ZrCo2P2 in P-3m1, at 1.5 GPa by MACE-MPA-0 (machine-learned potential) -> mean atomic volume 14.0 Å³ per atom
orthorhombic In2AlBAs4 in Amm2, no. 38, at 4 GPa by r2SCAN+D3(BJ) -> mean atomic volume 21.6 Å³ per atom
trigonal LiFeO6Cl in P312, no. 149 by PBEsol -> mean atomic volume 9.6 Å³ per atom
orthorhombic Ga2AlNSb2 in Imm2, no. 44 by PBEsol -> mean atomic volume 21.0 Å³ per atom
tetragonal gallium arsenide in I4mm, no. 107 by PET-OMat-S (machine-learned potential) -> mean atomic volume 21.1 Å³ per atom [lab value: GaAs (F-43m): volume = 22.59 Å³/atom (diffraction)]
Ta3NbCo4Si4 in P-43m by SevenNet-0 (machine-learned potential) -> mean atomic volume 14.9 Å³ per atom
triclinic As2TeSeCl2 in P-1, no. 2 by PET-OMat-S+D3(BJ) (machine-learned potential) -> mean atomic volume 25.6 Å³ per atom
scheelite-type CaMoO4 in I41/a by MACE-MPA-0 (machine-learned potential) -> mean atomic volume 13.8 Å³ per atom [lab value: volume = 12.98 Å³/atom (diffraction)]
Cs4Na2PAs in P-6m2 by r2SCAN -> mean atomic volume 39.9 Å³ per atom
B20 RuGe by PBEsol -> mean atomic volume 14.1 Å³ per atom
orthorhombic red lead in Pbam, no. 55, +3% uniaxial strain along [010] by r2SCAN+rVV10 -> mean atomic volume 16.8 Å³ per atom [lab value: unstrained Pb3O4 (P42/mbc): volume = 18.20 Å³/atom (293 K, diffraction)]
AgAlO2 in Pna21 by optPBE-vdW -> mean atomic volume 13.2 Å³ per atom [lab value: volume = 12.73 Å³/atom (diffraction)]
HfIn2Ga in I-4m2 by OFR2 -> mean atomic volume 19.9 Å³ per atom
AuPd3In2 in Amm2 by r2SCAN -> mean atomic volume 17.0 Å³ per atom
monoclinic Mg4NbS3O2 in Cm, no. 8 by PBEsol -> mean atomic volume 14.4 Å³ per atom
IrB in Cmcm by PBEsol -> mean atomic volume 10.2 Å³ per atom
trigonal Y3GeS2 in P-3m1, no. 164 by r2SCAN+D3(BJ)-ATM+SOC -> mean atomic volume 22.6 Å³ per atom
trigonal Mo5W4 in P-3m1, no. 164 by r2SCAN+SOC -> mean atomic volume 15.8 Å³ per atom
rhombohedral Zr3TiS8 in R-3m, no. 166, at 8 GPa by r2SCAN+rVV10 -> mean atomic volume 19.5 Å³ per atom
cubic LuIr4Au in F-43m, no. 216 by HSE06 -> mean atomic volume 16.7 Å³ per atom
monoclinic Sc2SnSe2S2 in Cm, no. 8 by r2SCAN+SOC -> mean atomic volume 25.0 Å³ per atom
rhombohedral YInS2 in R-3m, no. 166 by r2SCAN -> mean atomic volume 25.8 Å³ per atom
monoclinic SnPb3F4Br4 in Cm, no. 8, +0.8% uniaxial strain along [010] by r2SCAN+rVV10 (remark: doubtful: the cells may differ in a second way, such as a distortion that only some of them made, so their differences needn't come from the stated change) -> mean atomic volume 26.5 Å³ per atom
InGeGaTe3 in Fmm2 by BEEF-vdW -> mean atomic volume 30.2 Å³ per atom